SnMnCrO6 (P312, no. 149) was studied in PBEsol+DMFT, where its maximum dynamically screened moment of a d shell in the paramagnetic state equals 2.907 Bohr magnetons and its largest equal-time local magnetic moment of any d shell equals 3.109 Bohr magnetons.
carbon disulfide (P4_2/mnm, no. 136) ((001) in-plane biaxial strain of +0.75%) was studied in DFT-LDA, where its average electron effective mass equals 0.83 m₀.
Ba2SnTeS6 (Pmn21) was studied in AM05, where its harmonic average of the effective mass of holes over crystal directions equals 0.992 m₀.
CuMoSe4 (P-1, no. 2) (ordered P-1 structure with 67% unlike-atom pairs) was studied in HSE06 hybrid DFT, where its theoretical bandgap equals 0.00 eV.
Y5O (R-3m, no. 166) was studied in DFT (PBEsol), where its cell volume per atom equals 25.3 Å³ per atom.
Within DFT (PBEsol), Sr2TiSnO6 (Fm-3m, no. 225) is found to have a ΔHf of -2.76 eV per atom.
Within HSE06 hybrid DFT, Hf2RePt (P4/mmm) (remark: doubtful: differences from other cells or methods may come from unequal k-meshes, smearings or other settings) is found to have a Hill-averaged shear modulus GH of 92.56 GPa, a polycrystalline Young's modulus (Hill) of 241.7 GPa, an elastic modulus C11 of 350.7 GPa, an elastic modulus C12 of 153.2 GPa, an elastic modulus C13 of 124.5 GPa and an elastic modulus C33 of 357.7 GPa.
Zr2NbSi2 (P4/mbm) (-1.2% uniaxial strain along [110]) was studied in DFT (PBEsol), where its theoretical bandgap equals 0.00 eV.
HfTi3Co2Au2 (Cm) (at 15 GPa) was studied in DFT (PBEsol) (remark: doubtful: it relaxed to a cell whose proportions differ from the given one's by over 8%), where its theoretical bandgap equals 0.00 eV.
Within TASK, FrCrSe2 (R-3m, no. 166) is found to have an average electron effective mass of 0.38 m₀.
Within evGW@r2SCAN, TlNiAlF6 (P312) (remark: doubtful: the step to a band edge, which was taken from another method's bands, may not hold here) is found to have a theoretical bandgap of 9.27 eV.
Within mBEEF, copper indium diselenide (R-3m, no. 166) ((0001) in-plane biaxial strain of +1.5%) is found to have a DOS within ~0.2 eV of EF of 0.459 states/eV per atom and a Fermi velocity averaged over the Fermi surface of 4.207 10⁵ m/s.
Within evGW0@r2SCAN, Cu2CdGeS3Te (Cm, no. 8) is found to have a theoretical minimum direct band gap of 0.827 eV.
Within DFT (PBEsol), Ga3AlBP5 (R3m, no. 160) is found to have a θD^el of 490.5 K and a harmonic average of the effective mass of holes over crystal directions of 0.251 m₀.
Within DFT (PBEsol), MgYRh2Sn2 (P-3m1, no. 164) is found to have a DOS within ~0.2 eV of EF of 0.470 states/eV per atom, a Hill-averaged shear modulus GH of 44.62 GPa, a polycrystalline Young's modulus (Hill) of 116.4 GPa, an elastic modulus C11 of 199.3 GPa, an elastic modulus C12 of 84.88 GPa and an elastic modulus C13 of 60.77 GPa.
RhPtAgAl (F-43m) (at 10 GPa) was studied in PBEsol+DMFT, where its theoretical bandgap equals 0.00 eV.
Ti4InC2O (P-6m2, no. 187) was studied in MACE-MPA-0 (machine-learned potential), where its compression modulus equals 159 GPa.
Sr4Au3Sb (I4/mmm) (+2% biaxial strain in the (001) plane) was studied in PET-OMAD-S (machine-learned potential), where its E_strain equals 5.443 meV per atom and its half-trace of the in-plane stress tensor (compression negative) equals 1.553 GPa.
Fr2KAlCl6 (Fm-3m, no. 225) was studied in AK13, where its average electron effective mass equals 1.12 m₀.
Within MVS, baddeleyite (zirconium dioxide) (applied [010]–[100] shear of +1.5%) is found to have a theoretical minimum direct band gap of 4.387 eV. When unstrained ZrO2 (monoclinic, P21/c) is measured, the smallest direct gap is 5.3 eV (electron energy loss spectroscopy).
Within r2SCAN+D4, CdI2-type silicon disulfide is found to have a median ħω of optical transitions of 6.910 eV and a total energy with respect to the I4/mcm structure of 93.27 meV per atom.
ordered Sr0.5Ca0.5CuAs (P-3m1, no. 164) was studied in DFT-LDA, where its DOS within ~0.2 eV of EF equals 0.124 states/eV per atom.
Within PBEsol+DMFT, CuCrO4 (Cmcm) (+0.8% uniaxial strain along [100]) (remark: doubtful: this method may have relaxed the cell to another structure than the given one) is found to have a theoretical bandgap of 1.21 eV.
RbLiSnF6 (P312, no. 149) was studied in BLYP, where its average electron effective mass equals 0.95 m₀.
RhInCu2 (Pmm2, no. 25) was studied in MS-B86bl, where its DOS within ~0.2 eV of EF equals 0.431 states/eV per atom.
Within r2SCAN+rVV10, Ge6PbSe8 (R-3, no. 148) is found to have a calculated density of 5.456 g/cm3, a mean distance to the closest neighbouring atom of 2.543 angstrom, an a-axis length of 9.616 angstrom, a lattice parameter c of 14.54 angstrom and an avg. NN distance at the Pb site (6 neighbors) of 3.046 angstrom.
BaZnGa2Al (I-4m2, no. 119) was studied in BLYP, where its DOS within ~0.2 eV of EF equals 0.347 states/eV per atom.
Au3AsS4 (Pmn21) was studied in r2SCAN meta-GGA, where its cell volume per atom equals 25.5 Å³ per atom.
chromium nitride (I4/mmm, no. 139) was studied in PBEsol+DMFT, where its maximum dynamically screened moment of a d shell in the paramagnetic state equals 2.672 Bohr magnetons and its largest equal-time local magnetic moment of any d shell equals 2.921 Bohr magnetons.
Within DFT (PBEsol), Sc4In3N7 (I4/mmm, no. 139) (pressurized to 12 GPa) is found to have a median ħω of optical transitions of 5.085 eV.
Ge3Bi2Te6 (R-3m, no. 166) (applied [1-100]–[0001] shear of +1.8%) was studied in r2SCAN+rVV10, where its E_strain equals 0.655 meV per atom and its σ_shear equals 0.355 GPa.
Within DFT-LDA, Sc2Pd3Ag (P4mm, no. 99) ((001) in-plane biaxial strain of +1%) is found to have a DOS within ~0.2 eV of EF of 0.593 states/eV per atom.